In the lab, SiC (R3m) shows a volume of 10.34 Å³/atom (27-layer polytype, diffraction). Calculations on 27R-SiC with SOGGA yield a volume of 10.3 Å³/atom.

With DFT-PBEsol, we obtain for tantalum phosphide (TaP) in Pnma, No. 62 a volume of 15.7 Å³/atom.

With DFT-r2SCAN, we obtain for Sr2AlNbO6 in I4/m (+2.4% uniaxial strain along [110], other dimensions held) (remark: doubtful) an energy relative to the unstrained cell of 6.185 meV/atom and a uniaxial stress, positive in tension of 6.676 GPa.

With rVV10, we obtain for BiSbSTeSe in Cm (remark: doubtful: the gap is so narrow that the bands may be inverted) a hole mass (harmonic mean over directions) of 0.170 m_e.

As measured, AlSb (zincblende, F-43m) has a formation enthalpy of -50.2 kJ/mol (300 K). With DFT-r2SCAN, we obtain for aluminum antimonide (AlSb) in P4$_{2}$/mnm, No. 136 an energy of formation of -0.19 eV/atom.

Experiment gives unstrained GaSe (hexagonal (lamellar)) a density of 5.01 g/cm³. Experiment gives unstrained GaSe (γ, R3m) a = 3.755, c = 23.92 Å. Calculations on γ-GaSe (+0.8% uniaxial strain along [1-100]) with HSE06+D3 yield a lattice constant a of 3.781 Å, a lattice constant c of 24.47 Å, a density of 4.913 g/cm³, a mean distance to the nearest neighbour of 2.455 Å, a shortest distance from Ga to its first shell of neighbours of 2.450 Å and a longest distance from Ga to its first shell of neighbours of 2.465 Å.

Calculations on BaTeSeS in Pmm2 with DFT-r2SCAN yield a density of 5.154 g/cm³, a mean distance to the nearest neighbour of 2.876 Å, a mean distance from Se to its 2 nearest neighbours of 2.755 Å and a mean distance from S to its 2 nearest neighbours of 2.693 Å.

Experimentally, unstrained TaNbTiN3 (alloy, Fm-3m) has an electron–phonon coupling constant of 0.61 (by McMillan's formula, McMillan formula from Tc and calorimetric Debye temperature). With DFT-r2SCAN, we obtain for tantalum niobium titanium nitride (TaNbTiN$_{3}$) in Amm2, No. 38 (on the lattice of TaNbVN3) an electron-phonon coupling constant λ of 0.340 and an electrons' mean free path at 300 K of 5.076 nm.

Calculations on zirconium niobium gallium carbide (ZrNbGaC) in P6$_{3}$mc, No. 186 with DFT-PBEsol yield a volume of 15.2 Å³/atom.

Calculations on Ga2SbS4 in I4/m (+2.4% biaxial strain in the (001) plane) with MACE-MPA-0 (machine-learned potential) yield an energy relative to the unstrained cell of 2.413 meV/atom and a mean in-plane stress, positive in tension of 0.580 GPa.

Calculations on WMo$_{2}$STe$_{3}$Se$_{2}$ in Cm, No. 8 with r2SCAN+rVV10 yield a shortest distance from Mo to its first shell of neighbours of 2.408 Å and a longest distance from Mo to its first shell of neighbours of 2.723 Å.

With BLYP, we obtain for intermetallic Zr$_{2}$VMo$_{2}$ in R-3m, No. 166 a density of states within about 0.2 eV of the Fermi level of 1.258 states/eV per atom.

With vdW-DF2, we obtain for NbAu4 in I4/m a volume of 19.8 Å³/atom.

With DFT-PBEsol, we obtain for intermetallic Pd$_{3}$Bi in Pmmn, No. 59 (on the lattice of Pd3Sn) a lowest optical phonon at the zone centre (negative if imaginary) of 72.66 cm⁻¹.

Calculations on BaSe$_{2}$S in P-42$_{1}$m, No. 113 with PBEsol+D3 (remark: without LO-TO splitting) yield a top optical phonon of 357 cm-1.

With SCAN, we obtain for Na2MgSbH in P4/mmm an energy of formation of -0.36 eV/atom.

With DFT-HSE06, we obtain for intermetallic TaCu$_{5}$Al$_{4}$ in P4/mmm, No. 123 a volume of 13.5 Å³/atom.

With PET-OMat-S (machine-learned potential), we obtain for Cu2CoSiS4 in Pc (remark: not the ground state) a bulk modulus of 77 GPa.

With DFT (LDA), we obtain for ordered HgS$_{0.8}$Se$_{0.2}$ in R3m, No. 160 a volume of 25.4 Å³/atom.

With r2SCAN+rVV10, we obtain for Pb$_{2}$TeBr$_{2}$ in C2/m, No. 12 a volume of 34.8 Å³/atom.

With DFT-HSE06, we obtain for LaYSc2Au4Al4 in C2/m an energy of formation of -0.83 eV/atom.

In the lab, CuAlO2 (R-3m) shows a highest zone-centre phonon of 767 cm⁻¹ (delafossite, powder, Raman spectroscopy). Calculations on delafossite CuAlO$_{2}$ in R-3m, No. 166 with SevenNet-0 (machine-learned potential) (remark: without LO-TO splitting) yield a top optical phonon of 686 cm-1.

Calculations on CaRu3SnGe in P-6m2 with DFT-HSE06 (remark: doubtful; without LO-TO splitting) yield a top optical phonon of 283 cm-1.

Calculations on cesium copper sulfide (CsCuS) in Cmcm, No. 63 with DFT-PBEsol yield a shear modulus (Hill average) of 7.01 GPa, a Young's modulus (Hill average) of 18.61 GPa, a Poisson's ratio (Hill average) of 0.327, a longitudinal speed of sound in a polycrystal of 2.646 km/s and a transverse speed of sound in a polycrystal of 1.341 km/s.